Q: What does PBEsol give for orthorhombic HfAu₄ (space group Fmmm, orthorhombic) (remark: doubtful: it relaxed to a cell whose proportions differ from the given one's by over 8%)?
A: The volume is 17.6 Å³ per atom.

Task: estimate the PET-OMAD-S (machine-learned potential) result for tetragonal Zr₆MoRh (space group I4/mmm, tetragonal).
Answer: volume 19.7 Å³ per atom

Q: What does HSE06 give for orthorhombic RbHg₂InTe₄ (space group I222, orthorhombic)?
A: The volume is 40.7 Å³ per atom.

Task: estimate the r2SCAN result for cubic MgYPdAu (space group F-43m, cubic).
Answer: volume 19.7 Å³ per atom

Q: What does EAM (force field) give for CoPt2Cu (space group I4/mmm)?
A: The volume is 12.8 Å³ per atom.

Task: estimate the PBEsol result for monoclinic Mg₃Zn₄Cd₂Se₉ (space group Cm, monoclinic).
Answer: volume 24.8 Å³ per atom

Q: What does PET-MAD-S 1.6 (machine-learned potential) give for monoclinic Mo₃WSb₆ (space group Cm, monoclinic)?
A: The volume is 21.4 Å³ per atom.

Task: estimate the r2SCAN result for NaBH3 (space group P-1).
Answer: volume 9.4 Å³ per atom

Q: What does r2SCAN give for monoclinic Hf₄TaNb₂C₇ (space group Cm, monoclinic)?
A: The volume is 11.9 Å³ per atom.

Task: estimate the PBEsol result for SrRh2B2 (space group Fddd).
Answer: volume 14.8 Å³ per atom
Measurements on it find a volume of 15.02 Å³/atom (diffraction).

Q: What does PET-MAD-S 1.6 (machine-learned potential) give for tetragonal LiAlS₂ (space group I-42d, tetragonal)?
A: The volume is 19.9 Å³ per atom.

Q: What does r2SCAN give for Mg3SnSTe3 (space group Cm)?
A: The volume is 25.9 Å³ per atom.